Ni3S2 (R32), (0001) surface, 11.7 Å film by PBEsol → density of states within about 0.2 eV of the Fermi energy 0.767 states/eV per atom
zincblende aluminum monophosphide, (110)-oriented surface, film thickness 11.7 Å by WC (remark: doubtful: it includes the strain energy of another functional's geometry) → surface energy σ 0.98 J m⁻²
Ir<sub>5</sub>Ru<sub>3</sub> (Amm2), neutral Ru-on-Ir antisite defect (RuIr) (site 3 of 3), 32-atom supercell, Ir-rich conditions by r²SCAN → energy of formation -0.15 eV
tantalum(IV) selenide (TaSe<sub>2</sub>) (P6<sub>3</sub>/mmc), neutral vacancy on the Ta sublattice (VTa), 24-atom simulation cell by PBE+D3(BJ) → average outward displacement of the defect's nearest neighbors 0.030 Å, largest displacement magnitude among host-lattice atoms 0.095 Å
Pt4S3Se4Te (Pm), sheet, 1 layer by PBE+D3(BJ) (remark: doubtful) → electron affinity (EA) 4.39 eV
Au<sub>3</sub>Cr (Pm-3m) by r²SCAN → density of states within about 0.2 eV of the Fermi energy 0.322 states/eV per atom, average Fermi velocity 6.446 10⁵ m/s, spin polarization near the Fermi level -14.85 %, highest spin magnetic moment among all atomic sites 3.999 Bohr magnetons
zirconium disulphide (ZrS<sub>2</sub>), neutral vacancy on the Zr sublattice (VZr) in a sheet, 36-atom simulation cell by GFN1-xTB (tight binding) → calculated widest band gap in the vicinity of the Fermi level 1.053 eV, calculated energy gap between occupied and unoccupied states 1.053 eV
L12 ScPt3 (Pm-3m), Li substituting for Pt, 8.33% Li by PBE (remark: doubtful) → density of states within about 0.4 eV of the Fermi energy 0.483 states/eV per atom
Pd<sub>2</sub>CaAs<sub>2</sub> (I4/mmm), (100)-oriented surface, film thickness 4.3 Å by MACE-MPA-0 (machine-learned potential) → surface energy σ 0.68 J m⁻²
VTi<sub>2</sub>CN<sub>2</sub> (P3m1), (11-20)-oriented surface, film thickness 7.4 Å by LDA → calculated band gap E<sub>g</sub> 0.00 eV
SnZnCdO<sub>4</sub> (Pmc2<sub>1</sub>), substitutional N on the O site (NO) (site 1 of 4), dopant: N, 12.5% by LDA+U → calculated energy gap between occupied and unoccupied states 0.000 eV
zinc-blende InSb (F-43m) by r²SCAN → average volume per atom 35.3 Å³ per atom; vs measured: volume = 33.98 Å³/atom (diffraction)
AlCoO<sub>3</sub> (R-3), (11-20)-oriented surface, film thickness 7.2 Å by PBEsol → valence band maximum below the vacuum level 5.90 eV
zincblende Si<sub>0.5</sub>Ge<sub>0.5</sub> (F-43m), (110)-oriented surface, hydrogen-terminated film, 11.8 Å thick by WC → valence band maximum below the vacuum level 4.45 eV
Mg4PbP2As2 (P4/mmm), neutral P vacancy, 36-atom cell by r²SCAN (remark: doubtful: the cells may differ in a second way, such as a distortion that only some of them made, so their differences needn't come from the stated change) → density of states within about 0.4 eV of the Fermi energy 0.232 states/eV per atom
4H-carborundum, neutral C self-interstitial (C<sub>i</sub>), 32-atom supercell, C-rich conditions by PET-OMat-S (machine-learned potential) → energy of formation 5.99 eV
InAl<sub>3</sub>P<sub>2</sub>Sb<sub>2</sub> (Cm), (010)-oriented surface, film thickness 8.4 Å by HSEsol → calculated band gap E<sub>g</sub> 1.71 eV
PdRh (R-3m), (10-11)-oriented surface, film thickness 4.7 Å by PBEsol → work function φ 5.23 eV
Ga<sub>2</sub>LiNaCs<sub>4</sub>Cl<sub>12</sub> (R3m) by r2SCAN+D3(BJ) → hole effective mass (harmonic mean over directions) 1.820 m₀
TiSeTe (P3m1), sheet, 2 layers by LDA → density of states within about 0.2 eV of the Fermi energy 0.438 states/eV per atom
ordered Ga<sub>1.5</sub>Al<sub>0.5</sub>O<sub>3</sub> (Cm), neutral vacancy on the O sublattice (VO) (site 2 of 6), 30 atoms per supercell, pure elements as reference by SevenNet-0 (machine-learned potential) → energy of formation 4.62 eV
CuCo<sub>2</sub> (P-3m1), (10-10)-oriented surface, film thickness 8.5 Å by MACE-MPA-0 (machine-learned potential) → surface energy σ 2.21 J m⁻²
InSc<sub>2</sub>N<sub>3</sub> (Immm), (010)-oriented surface, film thickness 9.2 Å by PBE → valence band maximum below the vacuum level 4.08 eV
TaNbO4 (Pmmm) by r²SCAN → unit-cell parameter a 2.883 Å, b-axis lattice constant 7.003 Å, cell length c 7.005 Å, ρ<sub>calc</sub> 7.933 g cm⁻³, average distance from each atom to its closest neighbor 2.006 Å, mean interatomic distance between niobium and its 6 nearest neighbouring atoms 2.067 Å
Sn<sub>5</sub>MgO<sub>6</sub> (Pm) by MACE-MPA-0+D3(BJ) (machine-learned potential) (remark: without LO-TO splitting) → highest-frequency Γ mode without LO–TO splitting 561 cm^-1
Sn<sub>2</sub>ZnMg<sub>3</sub>O<sub>8</sub> (R-3m) by rigid-ion Morse (force field) → polycrystalline transverse sound velocity 3.078 km s⁻¹, Debye characteristic temperature from elastic data 456.5 K
TiWO5 (Pmn21), (100) surface, 3.8 Å film by r²SCAN → electron affinity (EA) 4.23 eV
In<sub>3</sub>PAsSb (Cm) by PBEsol → bulk modulus B<sub>0</sub> 55 GPa
Ca4SnPbO8 (P2/m) by mBJ → effective mass of electrons 0.76 m₀
Ga<sub>3</sub>AlIn<sub>4</sub>O<sub>12</sub> (R3) by PBE+D3 (remark: doubtful: it includes the strain energy of another functional's geometry) → enthalpy of formation -1.88 eV/atom
TaVB4 (Immm) by rSCAN → density of states within about 0.4 eV of the Fermi energy 0.368 states/eV per atom
Pb<sub>3</sub>Se<sub>2</sub>Te (Immm), (001)-oriented surface, film thickness 19.8 Å by LAK → electron affinity (EA) 3.85 eV